DFT results

Within DFT-PBEsol, InB$_2$ (space group P6/mmm, hexagonal) is found to have an electronic DOS in a window of about ±0.2 eV centered on the Fermi energy of 0.272 states/eV per atom and an average Fermi velocity of 12.80 10⁵ m/s.
Ca$_2$CdPt$_4$Ge$_3$ (space group P$\bar{4}$m2, tetragonal) was studied in DFT-r2SCAN, where its volume per atom equals 19.4 Å³/atom.
CsCl-type iron monosilicide was studied in r²SCAN+rVV10 (remark: doubtful: the k-mesh, or the interpolation on it, may be too coarse), where its electronic DOS in a window of about ±0.2 eV centered on the Fermi energy equals 0.280 states/eV per atom and its average Fermi velocity equals 1.504 10⁵ m/s.
Ba$_2$SbBr (space group R$\bar{3}$m, rhombohedral) (at the lattice parameters of Ba$_2$BiBr) was studied in DFT-HSE06, where its calculated minimum direct band gap equals 1.762 eV, its G$_H$ equals 10.88 GPa, its aggregate Young's modulus Y (VRH) equals 27.38 GPa, its c$_{11}$ equals 39.60 GPa, its c$_{12}$ equals 13.35 GPa and its c$_{13}$ equals 11.94 GPa.
Within SevenNet-0 (machine-learned potential), TaRhCoZn (space group I$\bar{4}$m2, tetragonal) is found to have a wavenumber of the lowest-lying optical phonon at the Brillouin zone centre (negative if imaginary) of 96.46 cm-1.
krypton (space group P6$_3$/mmc, hexagonal) (at 8 gigapascals) was studied in RS-DDH+SOC, where its calculated energy gap equals 10.82 eV. As measured, Kr (Fm-3m) at ambient pressure has a band gap of 11.59 eV.
post-perovskite MgGeO3 (space group Cmcm) (+1% biaxial strain in the (001) plane, other dimensions held) was studied in DFT-HSE06, where its calculated minimum direct band gap equals 4.506 eV. When unstrained MgGeO3 (Pbca) is measured, the optical gap is 5.68 eV (polycrystal, 295 K, diffuse reflectance).
Within DSH, Ca2LaBiO6 (space group R-3) is found to have a calculated minimum direct band gap of 5.171 eV.